Cl substituting for N (next to 5 Hf and 1 Zr) in Hf4ZrN5 (I4/m) (20% Cl) was studied in PBEsol, where its electronic density of states near the Fermi level (within about 0.4 eV) equals 0.339 states/eV per atom. A zinc atom occupying an aluminum lattice site in InAlO3 (R3c, No. 161) (1 of 8 replaced) was studied in PBEsol, where its M_tot per cell equals 1 μB and its largest local magnetic moment (spin contribution) equals 0.094 μB. 4H-tin(IV) selenide (P6_3mc, No. 186) was studied in PBE+D3(BJ), where its cell volume per atom equals 25.6 A^3/atom. In experiments on SnSe2 (P-3m1), the volume is 25.73 Å³/atom (diffraction). The (11-20) surface of InGaBi2 (P3m1) (4.6 Å film) was studied in PBEsol, where its electron affinity equals 3.55 eV. InGaAl2P3As (Cm) was studied in PBE, where its orientationally averaged effective hole mass (harmonic average) equals 0.211 mₑ, its max. Γ phonon freq. (computed cell) equals 404.1 1/cm and its alloy formation enthalpy from the Cm parent compounds Ga2Al2P3As and In2Al2P3As equals 3.238 meV per atom. Within SCAN, In3P2Sb (C222, No. 21) (remark: doubtful: it includes the strain energy of another functional's geometry) is found to have an enthalpy of formation of -0.25 eV/atom. Within PBEsol, a (001)-oriented surface of ordered Sn0.75Ge0.25 (C2/c, No. 15) (d_slab = 6.0 Å) is found to have an E_surf of 0.44 J m-2. Within r2SCAN, D022 niobium trialuminide is found to have an electronic density of states near the Fermi level (within about 0.2 eV) of 0.116 states/eV per atom. A (010)-oriented surface of Ga2AlAs3 (Imm2, No. 44) (d_slab = 12.2 Å) was studied in HSE06@PBE, where its electron affinity equals 3.85 eV. Within HSE06, a (0001)-oriented surface of MoSn2 (P6_222, No. 180) (d_slab = 9.9 Å) is found to have an E_vac − EF of 4.07 eV. Within PBE0, InGa3Se4 (P3m1) is found to have a theoretical largest energy gap near the Fermi level of 2.126 eV and a theoretical gap between the highest occupied and lowest unoccupied levels of 2.126 eV. A neutral zinc-on-silicon antisite defect in CdZnSiO4 (I2_12_12_1, No. 24) (28-atom supercell) was studied in PBEsol, where its average displacement of first-nearest-neighbor atoms away from the defect site equals 0.229 Å and its greatest distance moved by any host atom equals 0.343 Å. A zinc atom occupying a nickel lattice site (site 1 of 2) in InSbNi2O6 (R3, No. 146) (Zn doping level: 25%) was studied in r²SCAN+rVV10 (remark: not the ground state), where its theoretical largest energy gap near the Fermi level equals 0.923 eV and its theoretical gap between the highest occupied and lowest unoccupied levels equals 0.923 eV. Within PBE+D3(BJ), a two-dimensional structure of HfZrSnSe6 (P312, No. 149) (1 layer thick) is found to have a cleaving energy of 0.39 J m-2. Within PET-MAD-S 1.6+D3(BJ) (machine-learned potential), a (010)-oriented surface of NaBiS2 (sodium bismuth sulfide) (Fdd2, No. 43) (d_slab = 5.8 Å) is found to have an E_surf of 0.41 J m-2. Within PET-OMat-S (machine-learned potential), a neutral Ru-on-Th antisite in ThRu2Ge2 (I4/mmm) (25-atom cell, from the pure elements) is found to have a formation energy of 4.79 eV.